Computed values

compound & symmetry & case & experiment & method & result \\
\hline
orthorhombic NaBaSn & Imm2, #44 & beryllium in an interstitial position ($\mathrm{Be_{i}}$) & - & the study of a defect (r²SCAN, against HSE06's band edges) & defect formation energy E$_{f}$ (E$_{F}$ at midgap, most favorable chemical potentials) 0.72 eV; interstitial formation energy at mid-gap (elemental reference) 0.72 eV \\
tetragonal PbCuF$_{4}$ & I4/mcm, #140 & - & - & PBEsol & net magnetic moment μ 0.0 Bohr magnetons per atom \\
monoclinic OsPdSb$_{6}$ & C2/m, #12 & - & - & r²SCAN+rVV10 & incompressibility 99 GPa \\
orthorhombic SrSCl & Immm, #71 & - & - & r²SCAN+U ΔSCF, scaled to measurement & estimated E$_{abs}$ (Ce³⁺, lowest 4f→5d) 2.77 eV \\
tetragonal MgAg$_{2}$Au & I4/mmm, #139 & - & - & r2SCAN & computed electronic band gap 0.0 eV \\
monoclinic Mn$_{8}$FeNi$_{9}$Al$_{18}$ & C2/m, #12 & - & - & r2SCAN & crystallographic density D$_{x}$ 5.49 g cm⁻³; ΔE vs. competing phases 12 meV per atom; cohesive energy 4.29 eV per atom; electronic density of states at the Fermi level N(E$_{F}$) 0.44 per eV per atom \\
wurtzite GaAs & P63mc & - & GaAs (F-43m): shear modulus 46.6 GPa, Young's modulus 117 GPa & r²SCAN+rVV10 & shear modulus 47 GPa; Young's modulus E 117 GPa \\
triclinic Sr7CaRu8F48 & P-1 & - & - & r2SCAN & average volume per atom 13 A^3/atom \\